trigonal Mg2Mn4S5Se (space group No. 156)
functional: PBE
remark: doubtful
average electron effective mass: 2.70 m_0

hexagonal NaGaS2 (sodium gallium sulfide) (space group No. 187)
functional: r²SCAN+rVV10
mean density of states in a window of roughly ±0.2 eV centred on EF: 0.594 states/eV per atom

GeBiGaTe4 (space group I-4m2)
functional: WC
mean density of states in a window of roughly ±0.2 eV centred on EF: 0.555 states/eV per atom

Pb5OS4 (space group I4/mmm)
functional: PBEsol
lattice parameter a: 4.101 angstrom
unit-cell parameter c: 28.60 angstrom
volumetric mass density: 8.150 g cm⁻³
mean nearest-neighbour distance: 2.770 angstrom

orthorhombic TaWMo2Se8 (tantalum tungsten molybdenum selenide) (space group No. 25)
functional: GFN1-xTB (tight binding)
lowest zone-centre optic mode frequency (negative when imaginary): 16.77 cm^-1

Ag3NaCl2Br2 (space group R-3m), at 1 GPa
functional: GFN1-xTB (tight binding)
atomic volume: 22.1 A^3/atom

HfSnS4 (hafnium tin sulfide), 2D slab
functional: HSEsol
computed band gap: 1.13 eV

tetragonal VTiCN (space group No. 123)
functional: LDA
mean density of states in a window of roughly ±0.2 eV centred on EF: 0.512 states/eV per atom
mean Fermi speed: 5.033 10⁵ m/s

hexagonal InTe (indium telluride) (space group No. 187), +0.75% biaxial strain in the (0001) plane
functional: PET-OMat-S+D3(BJ) (machine-learned potential)
remark: without LO-TO splitting
highest-frequency Γ mode without LO–TO splitting: 199 cm^-1

trigonal HfZrTiN3 (hafnium zirconium titanium nitride) (space group No. 156), -0.5% biaxial strain in the (0001) plane
functional: PBEsol
lattice strain Δd/d0 of the (0001) planes: 0.433 %

ZnPb3 (space group P63/mmc)
functional: MACE-MPA-0 (machine-learned potential)
formation energy per atom: 0.12 eV atom⁻¹

Y2Sc5GaN8 (space group P4/mmm), -2% biaxial strain in the (001) plane
functional: PBEsol
lowest zone-centre optic mode frequency (negative when imaginary): -93.35 cm^-1

ZrNb3Si4 (space group Pmm2)
functional: PBEsol
volumetric mass density: 6.276 g cm⁻³
mean nearest-neighbour distance: 2.607 angstrom
lattice parameter a: 3.592 angstrom
b lattice parameter: 7.607 angstrom
unit-cell parameter c: 4.670 angstrom
average Nb-site bond length (12 nearest neighbors): 2.854 angstrom

hexagonal-diamond Ge (space group No. 194), -1% uniaxial strain along [11-20]
functional: Tersoff (force field)
strain energy: 1.016 meV/atom
uniaxial tensile stress (negative in compression): -1.436 GPa

tetragonal BaCaPd4Sb4 (barium calcium palladium antimonide) (space group No. 139)
functional: PET-OMAD-S (machine-learned potential)
remark: without LO-TO splitting
highest-frequency Γ mode without LO–TO splitting: 202 cm^-1

orthorhombic TaNb3O8 (tantalum niobium oxide) (space group No. 65), -0.5% uniaxial strain along [001]
functional: SevenNet-0 (machine-learned potential)
atomic volume: 12.2 A^3/atom

tetragonal Ta2O5 (tantalum oxide) (space group No. 139)
functional: rSCAN
computed band gap: 1.75 eV
lab value: Ta2O5 (Amm2): band gap 4.0 eV (powder, diffuse reflectance)

Ba2SnTiO6 (space group Fm-3m), -1% uniaxial strain along [110]
functional: PET-MAD-S 1.6 (machine-learned potential)
atomic volume: 13.3 A^3/atom

PdSeO3, 2D slab
functional: HSE06
ionization energy: 6.53 eV

2H-PbI2 (space group P-3m1)
functional: LDA
remark: without LO-TO splitting
highest-frequency Γ mode without LO–TO splitting: 116 cm^-1
lab value: PbI2 (P-3m1): highest zone-centre phonon 93.97 cm⁻¹ (film, Raman spectroscopy)

monoclinic YInB2N4 (space group No. 8), at 5 GPa
functional: PBE
maximum first-shell bond length around nitrogen: 2.087 angstrom
volume strain εV: -8.626 %

orthorhombic SiO2 (space group No. 33), +1.5% biaxial strain in the (001) plane
functional: PBE+D3(BJ)
remark: doubtful
harmonic mean of the directional hole effective masses: 2.041 m_0

hexagonal WReS2Se2 (space group No. 187)
functional: r²SCAN
computed band gap: 0.00 eV

cubic SrF2 (space group No. 225)
functional: HSEsol
computed minimum direct energy gap: 9.085 eV